First-principles data

Q: What does WC give for a Hg₂SeTe(110) slab (space group I4̄2d) (9.0 Å thick film) (remark: doubtful: it includes the strain energy of another functional's geometry)?
A: The surface formation energy is 0.3 J/m^2.

Task: estimate the DFT (PBEsol) result for a slab model of the (100) surface of PtTe₅ (with a thickness of about 10 Å).
Answer: near-Fermi-level density of states (DOS, window half-width ≈ 0.2 eV) 0.616 states/eV per atom

Q: What does hybrid DFT (HSE06) give for the point defect Cd_Ag in Ru₆CoAg (space group P4/mmm) (1 of 4 replaced)?
A: The near-Fermi-level density of states (DOS, window half-width ≈ 0.4 eV) is 0.856 states/eV per atom.

Q: What does B3PW91 give for the point defect Fe_Sn in distrontium stannate (Sr₂SnO₄) (space group P4₂/ncm) (1 of 4 replaced)?
A: The calculated largest gap near E_F is 1.980 eV, the calculated electronic gap between occupied and empty levels is 1.980 eV, the net spin magnetisation per cell is 4 μ_B and the maximum site-projected spin moment is 3.479 μ_B.
When undoped Sr2SnO4 (Cmce) is measured, the optical gap is 4.6 eV (roughly, at an unstated temperature, by optical absorption).

Task: estimate the DFT (r2SCAN) result for the point defect Hf_Ca (next to 3 Ga, 7 In and 3 Pt) in Ca₂Pt₂In₃Ga (space group Cm) (1 of 8 replaced).
Answer: near-Fermi-level density of states (DOS, window half-width ≈ 0.4 eV) 0.396 states/eV per atom

Q: What does HSEsol give for a Sc₅Co(100) slab (space group C2/m) (15.2 Å thick film) (remark: doubtful: it includes the strain energy of another functional's geometry)?
A: The surface formation energy is 1.2 J/m^2.

Q: What does DFT (PBEsol) give for an YRh₂Ga₂(100) slab (space group P4/nmm) (6.3 Å thick film)?
A: The work function is 4.3 eV.

Q: What does HISS give for the point defect Hf_W in Ta₃W (space group P4/mmm) (1 of 8 replaced)?
A: The near-Fermi-level density of states (DOS, window half-width ≈ 0.4 eV) is 0.840 states/eV per atom.

Q: What does r²SCAN+D3(BJ)-ATM give for the (100) surface of Ag2Zn8Ga (space group C2/m) (6.7 Å film)?
A: The near-Fermi-level density of states (DOS, window half-width ≈ 0.2 eV) is 0.255 states/eV per atom.

Task: estimate the GAM result for the point defect Ce_Zr in cubic perovskite BZO (1 of 7 replaced).
Answer: substitutional energy 1.1 eV

Task: estimate the DFT (PBEsol) result for the point defect Ni_Cu in YbPdCu₄ (space group F4̄3m) (1 of 16 replaced).
Answer: substitutional energy 0.0 eV

Task: estimate the MACE-MPA-0 (machine-learned potential) result for a RuCuAl₂(110) slab (space group Fm3̄m) (8.4 Å thick film).
Answer: surface formation energy 1.4 J/m^2